When 2H-SiC (P63mc) is calculated with CHGNet 0.3.0 (machine-learned potential), the volume per atom is 11 Å3/atom. Measurements on it find a volume of 10.34 Å³/atom (diffraction).
We ran SCAN on MnFeNi6 (P4/mmm) and found that its net magnetic moment μ is 1.4 Bohr magnetons per atom.
When TmAu (Pm-3m, No. 221) (on the lattice of TmHg) is calculated with DFT (r2SCAN), the net magnetic moment μ is 0.7 Bohr magnetons per atom.
When SrNbO3 (P4/mbm, No. 127) is calculated with PET-OMat-S (machine-learned potential), the volume per atom is 14 Å3/atom. Experiment gives SrNbO3 (Pnma) a volume of 13.07 Å³/atom (diffraction).
We ran PET-MAD-S 1.6+D3(BJ) (machine-learned potential) on AlBNSb (P-6m2, No. 187) (on the lattice of AlBNAs) (remark: doubtful: it relaxed to a cell whose proportions differ from the given one's by over 8%) and found that its lowest ω_opt(Γ) (< 0 if imaginary) is -381.9 cm^-1.
We ran DFT (PBE) on Sc2Mn2Os3B4 (Pbam, No. 55) and found that its maximum local spin moment is 0.460 Bohr magnetons.
We ran PET-MAD-S 1.6+D3(BJ) (machine-learned potential) on Ba3ZrHf2O9 (P4/mmm, No. 123) (+3% uniaxial strain along [001], other dimensions held) and found that its strain energy is 12.19 meV/atom and its applied uniaxial stress (σ > 0 for tension) is 8.451 GPa.
We ran DFT (PBEsol) on Fe2PtPd3Ni2 (Amm2, No. 38) and found that its DOS near EF (about ±0.2 eV) is 0.830 states/eV per atom, its spin polarization near the Fermi level is -60.64 % and its maximum local spin moment is 3.100 Bohr magnetons.
When ordered CdS0.75Se0.25 (C2/m, No. 12) (-0.5% biaxial strain in the (001) plane) is calculated with DFT (r2SCAN), the maximum first-shell bond length around selenium is 2.808 Å and the strain perpendicular to the (001) plane is 0.419 %.
When a free-standing 2D crystal of Pt3S3Te2Se (+2% biaxial strain in its plane) is calculated with r²SCAN+rVV10 (remark: doubtful), the ionization potential is 5.2 eV.
When Ba2SrWO6 (R-3, No. 148) is calculated with DFT (PBEsol), the conduction-band effective mass is 0.80 mₑ.
We ran DFT (r2SCAN) on In3As2Sb (Cm) and found that its volume per atom is 31 Å3/atom.
When In6P5As (C222, No. 21) (+3% biaxial strain in the (001) plane) is calculated with GFN1-xTB (tight binding), the volume per atom is 27 Å3/atom.
We ran DFT-LDA on Pb3HgSe4 (R-3m, No. 166) (remark: doubtful: it includes the strain energy of another functional's geometry) and found that its formation energy is -0.4 eV atom⁻¹.
We ran PET-OMat-S (machine-learned potential) on WSiC2 (P3m1) and found that its lowest ω_opt(Γ) (< 0 if imaginary) is 37.31 cm^-1.
When Li2Co3TaO8 (R-3m, No. 166) (-1% uniaxial strain along [0001]) is calculated with DFT (PBEsol) (remark: doubtful), the computed Eg^dir is 0.859 eV.